Sr2HgSbAs in #36 / HSE06 hybrid DFT / computed E_g: 0.46 eV
Ba2CuCr2F14 in #15 / r2SCAN+U / computed E_g: 0.40 eV
Cs2US3 in #12 / HSE06 hybrid DFT / computed E_g: 2.54 eV
Rb3Ho2BiS6 in #12 / HSE06 hybrid DFT (remark: 4f levels left out) / computed E_g: 3.51 eV
Sr5Rh2Bi in #140 / r2SCAN meta-GGA / computed E_g: 0.00 eV
γ-Cd(OH)2 / r2SCAN meta-GGA / computed E_g: 2.31 eV; vs measured: Cd(OH)2 (P-3m1): band gap 4.45 eV (nanostructure, 40 nm, optical absorption)
Tm4Ni13C4 in #65 / r2SCAN meta-GGA (remark: 4f levels left out) / computed E_g: 0.00 eV
Li2SrHfF8 in I-4 / HSE06 hybrid DFT / computed E_g: 9.46 eV
HfRhCuGa in #216 / r2SCAN meta-GGA / computed E_g: 0.00 eV
C12H8O3 in P-1 / HSE06 hybrid DFT / computed E_g: 3.50 eV
Rb5Hg3F12 in #189 / HSE06 hybrid DFT / computed E_g: 0.00 eV
CsNbOBr4 in #5 / HSE06 hybrid DFT / computed E_g: 2.86 eV
K2Ni2US4 in #12 / HSE06 hybrid DFT / computed E_g: 1.75 eV
Ba2CuPtO6 in #164 / r2SCAN meta-GGA / computed E_g: 0.00 eV
LaAgTiO4 in #129 / HSE06 hybrid DFT / computed E_g: 3.06 eV
Sc6Co2Pd in #71 / r2SCAN meta-GGA / computed E_g: 0.00 eV
Sr2SnO4 in #138 / GW (G₀W₀@r2SCAN) / computed E_g: 5.22 eV; vs measured: Sr2SnO4 (Cmce): optical gap 4.6 eV (roughly, at an unstated temperature, by optical absorption)
Ca8Au2Ga in #8 / r2SCAN meta-GGA / computed E_g: 0.00 eV
MgNb2Ru5B2 in #127 / r2SCAN meta-GGA / computed E_g: 0.00 eV
RbNaBeCl4 in #11 / HSE06 hybrid DFT / computed E_g: 6.77 eV
La2ThSe5 in #62 / HSE06 hybrid DFT / computed E_g: 1.79 eV
CsCdScSe3 in #11 / HSE06 hybrid DFT / computed E_g: 2.68 eV
Ni6Pd5Pt in #71 / HSE06 hybrid DFT / computed E_g: 0.00 eV
Ca2ScPuO6 in #14 / HSE06 hybrid DFT / computed E_g: 3.12 eV